Calculated properties

FeB3O6 (P-1, #2) was studied in r²SCAN+U, where its calculated smallest direct gap equals 2.67 eV.

U3WO9(OH)3 (R3, #146) was studied in r²SCAN+U, where its calculated smallest direct gap equals 2.32 eV.

Within HSE06, CaSiN2 (P41212) is found to have a calculated smallest direct gap of 4.44 eV and a theoretical density of 3.23 g/cm³. In experiments on CaSiN2 (orthorhombic, Pbca), the optical gap is 4.16 eV (approximate value, diffuse reflection spectrum).

AgBaYTe3 (Cmcm, #63) was studied in HSE06, where its calculated smallest direct gap equals 1.68 eV.

ordered Na0.5Li0.5Cl (I-42d, #122) was studied in r2SCAN, where its calculated smallest direct gap equals 5.87 eV.

Within HSE06, KSbS2 (Cc, #9) is found to have a calculated smallest direct gap of 2.39 eV. Measurements on KSbS2 (C2/c) find a band gap of 1.67 eV (polycrystal, 300 K, database entry flagged as not calculated).

Within r²SCAN0, ZnAlF5 (Immm, #71) is found to have a calculated smallest direct gap of 9.47 eV, a theoretical density of 3.94 g/cm³ and an energy relative to competing phases of 40 meV per atom.

Within r2SCAN, Rb2Co3As2O9 (C2, #5) is found to have a calculated smallest direct gap of 0.91 eV.

TaOF3 (I-4) was studied in HSE06, where its calculated smallest direct gap equals 6.27 eV.

Within r²SCAN+rVV10, TlInAl2Te4 (I422, #97) is found to have a calculated smallest direct gap of 0.45 eV.

Within HSE06, EuSeO3 (P-1, #2) is found to have a calculated smallest direct gap of 2.59 eV and a theoretical density of 5.04 g/cm³.

Rb3As7 (P21) was studied in r²SCAN+rVV10, where its calculated smallest direct gap equals 1.58 eV.

CrMoO4 (Cmmm, #65) was studied in PBE+U, where its calculated smallest direct gap equals 0.25 eV.

Within HSE06, LiAsSeS (Cc) is found to have a calculated smallest direct gap of 1.09 eV.

Within HSE06, CsI (Cmcm) is found to have a calculated smallest direct gap of 4.76 eV, a theoretical density of 3.98 g/cm³ and an energy relative to competing phases of 30 meV per atom. As measured, CsI (Pm-3m) has a band gap of 6.4 eV and a density of 4.525 g/cm³ (single crystal, 298 K).

Within HSE06, Li3LuO3 (R-3c, #167) is found to have a calculated smallest direct gap of 4.40 eV.

NaTl4O2Br (C2/c, #15) was studied in HSE06, where its calculated smallest direct gap equals 1.22 eV.

Ba2DyNbO6 (barium dysprosium niobate) (Fm-3m, #225) was studied in r²SCANh (remark: 4f levels left out), where its calculated smallest direct gap equals 4.37 eV.

Within HSE06, La2SeS2 (Pnma, #62) is found to have a calculated smallest direct gap of 1.26 eV, a theoretical density of 5.31 g/cm³ and an energy relative to competing phases of 31 meV per atom.

Within HSE06, BaSrSbCl (Pnma, #62) is found to have a calculated smallest direct gap of 1.78 eV.

Within r²SCAN+rVV10, Zn(OH)2 (P21) (no spin) is found to have a calculated smallest direct gap of 2.90 eV.

GdZnI5 (P4/n) was studied in r2SCAN, where its calculated smallest direct gap equals 2.17 eV.

Within HSE06, PbB2O3F2 (P-3, #147) is found to have a calculated smallest direct gap of 6.53 eV.

Within r2SCAN, MgVO3 (Cmcm, #63) is found to have a calculated smallest direct gap of 1.91 eV.